Computed values

rVV10 gives Ga1 Ge2 Sb1 Te5 [#156] a calculated density of 6.004 g/cm3, an average distance from each atom to its closest neighbor of 2.965 Å, a lattice parameter along the a axis of 4.272 Å, a c lattice constant of 17.06 Å and an avg. NN distance at the Ga site (6 neighbors) of 3.008 Å.

DFT-PBE predicts that Mg1 Mn1 Se2 [#115] has a calculated density of 3.821 g/cm3, an average distance from each atom to its closest neighbor of 2.543 Å, a lattice parameter along the a axis of 4.176 Å, a c lattice constant of 5.910 Å and an avg. NN distance at the Se site (4 neighbors) of 2.558 Å.

DFT-PBEsol predicts that Cd1 Cu2 Hg1 S4 [#156] has a calculated density of 5.765 g/cm3, an average distance from each atom to its closest neighbor of 2.327 Å, a lattice parameter along the a axis of 3.822 Å, a c lattice constant of 12.94 Å and an avg. NN distance at the Cu site (4 neighbors) of 2.275 Å.

DFT-PBE predicts that magnetite (ferroferric oxide) (remark: not the ground state) has a calculated density of 4.963 g/cm3, an average distance from each atom to its closest neighbor of 1.978 Å, a lattice parameter along the a axis of 8.526 Å and an average first-shell bond length around the Fe site of 2.044 Å. Experimentally, it has a density of 5.2 g/cm³ (293 K) and a = 8.391 Å (magnetite, natural mineral from schist).

DFT-PBE predicts that O6 Pb2 Sr1 Te1 [#225] has a calculated density of 7.652 g/cm3, an average distance from each atom to its closest neighbor of 2.194 Å, a lattice parameter along the a axis of 8.572 Å and an avg. NN distance at the Sr site (6 neighbors) of 2.357 Å.

DFT-PBEsol predicts that A-type scandia has a calculated density of 4.238 g/cm3, an average distance from each atom to its closest neighbor of 2.092 Å, a lattice parameter along the a axis of 3.355 Å, a c lattice constant of 5.544 Å and an avg. NN distance at the Sc site (7 neighbors) of 2.201 Å. In the lab, Sc2O3 (Ia-3) shows a density of 3.86 g/cm³ (calculated theoretical (pore-free) density).

DFT-PBE predicts that ordered Sc0.5Ga0.5N [#33] has a calculated density of 4.535 g/cm3, an average distance from each atom to its closest neighbor of 2.002 Å, a lattice parameter along the a axis of 5.855 Å, a unit-cell parameter b of 6.831 Å, a c lattice constant of 5.226 Å and an avg. NN distance at the Ga site (4 neighbors) of 1.983 Å.

DFT-r2SCAN predicts that ZrSiO4 (zirconium orthosilicate) [#18] has a calculated density of 5.044 g/cm3, an average distance from each atom to its closest neighbor of 1.810 Å, a lattice parameter along the a axis of 4.502 Å, a unit-cell parameter b of 4.955 Å, a c lattice constant of 5.409 Å and an avg. NN distance at the Si site (6 neighbors) of 1.853 Å. Experiment gives ZrSiO4 (phase not stated) a density of 4.7 g/cm³.

DFT-PBEsol predicts that Au1 Ga1 S1 Te1 [#39] has a calculated density of 7.006 g/cm3, an average distance from each atom to its closest neighbor of 2.448 Å, a lattice parameter along the a axis of 8.262 Å, a unit-cell parameter b of 8.253 Å, a c lattice constant of 11.86 Å and an avg. NN distance at the Au site (4 neighbors) of 2.608 Å.

r2SCAN+D3(BJ) predicts that Cu1 O6 Sn5 [#99] has a calculated density of 6.295 g/cm3, an average distance from each atom to its closest neighbor of 2.147 Å, a lattice parameter along the a axis of 3.800 Å, a c lattice constant of 13.76 Å and an avg. NN distance at the Cu site (4 neighbors) of 1.934 Å.

DFT (LDA) gives GeO2 (germania) [#152] (at p = 6 GPa) a calculated density of 5.091 g/cm3. Experiment gives GeO2 (phase not stated) at ambient pressure a density of 4.25 g/cm³.

DFT-PBEsol gives ordered MgS0.5Se0.5 [#156] a calculated density of 2.731 g/cm3, an average distance from each atom to its closest neighbor of 2.477 Å, a lattice parameter along the a axis of 4.119 Å, a c lattice constant of 6.605 Å and an avg. NN distance at the Mg site (4 neighbors) of 2.509 Å.

DFT-PBE gives ZnTe (zinc telluride) [#194] (remark: doubtful) a calculated density of 6.657 g/cm3 and an average distance from each atom to its closest neighbor of 2.887 Å. When ZnTe (F-43m) is measured, the density is 5.72 g/cm³.

DFT-PBE predicts that CsH2AsO4 (CDA) [#4] has a calculated density of 3.335 g/cm3, an average distance from each atom to its closest neighbor of 1.506 Å, a lattice parameter along the a axis of 5.092 Å, a unit-cell parameter b of 6.745 Å, a c lattice constant of 8.247 Å and a conventional unit cell angle β of 105.7 degrees. Experimentally, CsH2AsO4 (I-42d) has a density of 3.53 g/cm³ (single crystal).

DFT-PBE gives Cr2 Te4 Zn1 [#227] a calculated density of 6.044 g/cm3, an average distance from each atom to its closest neighbor of 2.701 Å, a lattice parameter along the a axis of 11.43 Å and an avg. NN distance at the Cr site (6 neighbors) of 2.742 Å.

DFT-PBEsol gives As2 Be1 Si1 [#160] a calculated density of 4.145 g/cm3, an average distance from each atom to its closest neighbor of 2.260 Å, a lattice parameter along the a axis of 3.762 Å, a c lattice constant of 18.33 Å and an avg. NN distance at the Si site (4 neighbors) of 2.384 Å.

DFT-PBEsol predicts that Al1 B1 P2 [#156] has a calculated density of 2.625 g/cm3, an average distance from each atom to its closest neighbor of 2.080 Å, a lattice parameter along the a axis of 3.488 Å, a c lattice constant of 5.989 Å and an avg. NN distance at the B site (4 neighbors) of 2.072 Å.

DFT-PBE gives C1 Hf2 Si1 [#123] a calculated density of 10.37 g/cm3, an average distance from each atom to its closest neighbor of 2.508 Å, a lattice parameter along the a axis of 3.547 Å, a c lattice constant of 5.056 Å and an avg. NN distance at the Hf site (6 neighbors) of 2.515 Å.

DFT-PBE gives Ga1 In1 O3 [#194] a calculated density of 6.429 g/cm3, an average distance from each atom to its closest neighbor of 2.017 Å, a lattice parameter along the a axis of 3.369 Å, a c lattice constant of 12.22 Å and an avg. NN distance at the Ga site (5 neighbors) of 1.963 Å. As measured, it has a = 3.31, c = 12.039 Å (diffraction).

DFT-r2SCAN predicts that Al (aluminum) [#141] has a calculated density of 2.393 g/cm3, an average distance from each atom to its closest neighbor of 2.700 Å, a lattice parameter along the a axis of 5.267 Å, a c lattice constant of 2.700 Å and an avg. NN distance at the Al site (6 neighbors) of 2.712 Å. In the lab, Al (Fm-3m) shows a density of 2.7 g/cm³ (cast).

PBE+D3(BJ) gives Au1 Br4 Ga1 [#65] (remark: doubtful) a calculated density of 5.817 g/cm3.

DFT-r2SCAN predicts that TaV2N3 [I4/mmm] has a calculated density of 9.438 g/cm3, an average distance from each atom to its closest neighbor of 2.025 Å, a lattice parameter along the a axis of 2.999 Å, a c lattice constant of 12.71 Å and an avg. NN distance at the V site (6 neighbors) of 2.126 Å.

DFT-PBEsol predicts that Pb2HfSnO6 [Pmm2] has a calculated density of 9.630 g/cm3, an average distance from each atom to its closest neighbor of 2.128 Å, a lattice parameter along the a axis of 4.102 Å, a unit-cell parameter b of 8.154 Å, a c lattice constant of 4.164 Å and an avg. NN distance at the Hf site (5 neighbors) of 2.055 Å.

DFT-PBEsol gives Al2 Co1 Nb1 [#123] ((100)-layered antiferromagnetic order) a calculated density of 6.064 g/cm3 and an average distance from each atom to its closest neighbor of 2.709 Å.

DFT-PBE gives Co (cobalt) [#229] a calculated density of 8.795 g/cm3, an average distance from each atom to its closest neighbor of 2.436 Å, a lattice parameter along the a axis of 2.813 Å and an avg. NN distance at the Co site (8 neighbors) of 2.436 Å. Experimentally, Co (Im-3m) has a = 2.827 Å (bcc). Experimentally, Co (ε, hexagonal, P63/mmc) has a density of 8.85 g/cm³.

DFT-PBEsol gives Co1 Fe1 Mn1 Pt1 [#99] (remark: doubtful) a calculated density of 12.22 g/cm3, an average distance from each atom to its closest neighbor of 2.481 Å, a lattice parameter along the a axis of 2.736 Å, a c lattice constant of 6.622 Å and an avg. NN distance at the Co site (14 neighbors) of 2.647 Å.

DFT-r2SCAN predicts that O6 Pb1 Sc2 Zr1 [#155] has a calculated density of 6.232 g/cm3, an average distance from each atom to its closest neighbor of 2.058 Å, a lattice parameter along the a axis of 5.672 Å, a c lattice constant of 13.90 Å and an avg. NN distance at the Sc site (6 neighbors) of 2.111 Å.

DFT-PBEsol predicts that AuGaZr2O6 [Pmm2] has a calculated density of 6.657 g/cm3, an average distance from each atom to its closest neighbor of 2.009 Å, a lattice parameter along the a axis of 3.604 Å, a unit-cell parameter b of 9.251 Å, a c lattice constant of 4.078 Å and an avg. NN distance at the Ga site (6 neighbors) of 2.347 Å.

rev-vdW-DF2 predicts that C3 Ge1 Pb4 [#156] has a calculated density of 8.870 g/cm3, an average distance from each atom to its closest neighbor of 2.375 Å, a lattice parameter along the a axis of 3.873 Å, a c lattice constant of 13.51 Å and an average first-shell bond length around the Pb site of 2.343 Å.

DFT-PBEsol predicts that Li1 Sc1 Te2 [#160] has a calculated density of 3.911 g/cm3, an average distance from each atom to its closest neighbor of 2.706 Å, a lattice parameter along the a axis of 4.595 Å, a c lattice constant of 21.39 Å and an avg. NN distance at the Sc site (4 neighbors) of 2.790 Å.

DFT (LDA) gives δ-hafnium mononitride ((001) plane strained biaxially by +1.5%) a calculated density of 14.02 g/cm3, an average distance from each atom to its closest neighbor of 2.221 Å, a shortest N–neighbor distance in the first coordination shell of 2.221 Å, a first-shell N bond distance (max.) of 2.265 Å and a lattice strain Δd/d0 of the (001) planes of -0.476 %. As measured, unstrained HfN (Fm-3m) has a density of 13.8 g/cm³.

PBE+D3(BJ) gives Se (selenium) [#221] a calculated density of 6.046 g/cm3, an average distance from each atom to its closest neighbor of 2.789 Å, a lattice parameter along the a axis of 2.789 Å and a minimum nearest-neighbour distance for Se of 2.789 Å. Experiment gives Se (γ) a density of 4.82 g/cm³.